First-principles data

1T-PtS2
functional: optB86b-vdW
calculated widest gap near the Fermi level: 0.671 eV
calculated gap between filled and empty levels: 0.671 eV
observed: band gap 0.95 eV (layer-type structure)

Pb2SSe (Pmmm), neutral S interstitial, 24-atom cell
functional: TM
calculated widest gap near the Fermi level: 0.320 eV
calculated gap between filled and empty levels: 0.320 eV
observed: undoped PbS0.5Se0.5 (alloy, Fm-3m): band gap 0.33 eV (300 K)

rhombohedral BaLaNO (R3m), neutral Li(i), 28-atom simulation cell
functional: LDA
calculated widest gap near the Fermi level: 0.784 eV
calculated gap between filled and empty levels: 0.000 eV

monoclinic K2Te5 (C2/m), neutral V(Te) (4-fold site), 28-atom simulation cell
functional: TASK
calculated widest gap near the Fermi level: 0.829 eV
calculated gap between filled and empty levels: 0.000 eV

triclinic In4Al3P4As3 (P1), neutral V(In) (site 1 of 4), 28-atom simulation cell
functional: HSE06
calculated widest gap near the Fermi level: 1.501 eV
calculated gap between filled and empty levels: 0.000 eV

orthorhombic TiGeO4 (Pmc2_1)
functional: HSE06
calculated widest gap near the Fermi level: 4.577 eV
calculated gap between filled and empty levels: 4.577 eV

KHgC2N2I (Cmcm)
functional: HSE06
calculated widest gap near the Fermi level: 3.617 eV
calculated gap between filled and empty levels: 3.617 eV

triclinic ordered Sn0.4375Ge0.5625 (P1), neutral Sn(Ge) (site 8 of 9), 32-atom simulation cell
functional: r2SCAN0
calculated widest gap near the Fermi level: 0.308 eV
calculated gap between filled and empty levels: 0.308 eV

La2WO6 (P21/c), S substituting for O (site 2 of 3), 1 in 24
functional: r²SCAN
calculated widest gap near the Fermi level: 2.698 eV
calculated gap between filled and empty levels: 2.698 eV

orthorhombic CuIrGeS4 (Imma), neutral Ir(Ge), 28-atom simulation cell
functional: HSE06
calculated widest gap near the Fermi level: 1.479 eV
calculated gap between filled and empty levels: 0.000 eV

ZrSn2S2Se4, atomically thin sheet
functional: LDA
calculated widest gap near the Fermi level: 0.320 eV
calculated gap between filled and empty levels: 0.320 eV

triclinic Cd3HgSeTe3 (P1), Sb(Te) (site 1 of 3), substituted fraction x = 1/12
functional: HSE06
calculated widest gap near the Fermi level: 0.553 eV
calculated gap between filled and empty levels: 0.000 eV

monoclinic Ga8TeSe5S2 (Pm)
functional: HSE06+D3(BJ)
calculated widest gap near the Fermi level: 1.812 eV
calculated gap between filled and empty levels: 1.812 eV

scrutinyite-type SnO2
functional: RS-DDH
calculated widest gap near the Fermi level: 3.863 eV
calculated gap between filled and empty levels: 3.863 eV
observed: SnO2 (Pbcn): band gap 3.74 eV (film, optical transmission)

Ga4TeSeS2, Br(Se) in a sheet, substituted fraction x = 1/4
functional: r²SCAN
calculated widest gap near the Fermi level: 1.847 eV
calculated gap between filled and empty levels: 0.000 eV

monoclinic ordered Cd0.5Zn0.5O (Cm), Sn(Cd) (site 4 of 4), substituted fraction x = 1/8
functional: HSE06
calculated widest gap near the Fermi level: 0.686 eV
calculated gap between filled and empty levels: 0.000 eV

Cd4Se3Te (Pm), neutral Se vacancy (site 3 of 3), 32-atom cell
functional: HSE06
calculated widest gap near the Fermi level: 1.752 eV
calculated gap between filled and empty levels: 1.752 eV

ilmenite CdSnO3 (R-3)
functional: PBEsol0
calculated widest gap near the Fermi level: 3.395 eV
calculated gap between filled and empty levels: 3.395 eV
observed: band gap 3.07 eV (ilmenite)

AlBAs2 (P1), neutral H interstitial, 24-atom cell
functional: PBEsol
calculated widest gap near the Fermi level: 0.482 eV
calculated gap between filled and empty levels: 0.000 eV

Pt3PdSe8, neutral V(Pd) in a sheet, 48-atom simulation cell
functional: HSEsol
calculated widest gap near the Fermi level: 0.733 eV
calculated gap between filled and empty levels: 0.733 eV

1T-HfS2 (P-3m1)
functional: r²SCAN
calculated widest gap near the Fermi level: 1.349 eV
calculated gap between filled and empty levels: 1.349 eV
observed: band gap 1.9 eV

Cd3ZnSSe3 (Pm), Au substituting for Cd (site 1 of 3), 1 in 12
functional: HSE06
calculated widest gap near the Fermi level: 1.194 eV
calculated gap between filled and empty levels: 0.000 eV

tetragonal CuAlSe2 (P4_2/m)
functional: PBEsol
calculated widest gap near the Fermi level: 2.164 eV
calculated gap between filled and empty levels: 2.164 eV
observed: CuAlSe2 (chalcopyrite, I-42d): band gap 2.67 eV

monoclinic LiNb3O8 (Cm), Pb(Li), substituted fraction x = 1/4
functional: HSE06
remark: doubtful: the moment doesn't fit the electron count, so bands are partly filled on this k-mesh
calculated widest gap near the Fermi level: 2.245 eV
calculated gap between filled and empty levels: 0.000 eV
net spin moment of the cell: 0.506 μB
largest spin moment on one atom: 0.130 μB
observed: undoped LiNb3O8 (P21/c): band gap 3.71 eV (powder, diffuse reflectance)

scheelite-type YVO4 (I41/a), Ge substituting for V, 1 in 4
functional: HSE06
calculated widest gap near the Fermi level: 3.880 eV
calculated gap between filled and empty levels: 0.000 eV
net spin moment of the cell: 1 μB
largest spin moment on one atom: 0.184 μB
observed: undoped YVO4 (I41/amd): band gap 3.7 eV (host lattice of activated phosphor)

tetragonal ordered Sn0.25Si0.75 (P-4m2)
functional: HSE06
calculated widest gap near the Fermi level: 0.744 eV
calculated gap between filled and empty levels: 0.744 eV

HfZrSnSe6, atomically thin sheet
functional: HISS
remark: doubtful
calculated widest gap near the Fermi level: 1.137 eV

hexagonal CsCaAt3 (P6_3/mmc), Ba(Cs), substituted fraction x = 1/6
functional: HSE06
calculated widest gap near the Fermi level: 3.046 eV
largest spin moment on one atom: 0.022 μB

CaPd3Ti4O12 (Im-3), Ta substituting for Ti, 1 in 8
functional: HSE06
calculated widest gap near the Fermi level: 2.041 eV
calculated gap between filled and empty levels: 0.000 eV

orthorhombic CsRbAuP (Ama2), neutral He(i), 32-atom simulation cell
functional: HSE06
calculated widest gap near the Fermi level: 1.506 eV
calculated gap between filled and empty levels: 1.506 eV

Rb2AsP2 (Fmmm)
functional: PBE0
calculated widest gap near the Fermi level: 1.873 eV
calculated gap between filled and empty levels: 1.873 eV

orthorhombic LuScHfO5 (Cmc2_1), Zr(Hf), substituted fraction x = 1/4
functional: PBEsol
calculated widest gap near the Fermi level: 4.478 eV
calculated gap between filled and empty levels: 4.478 eV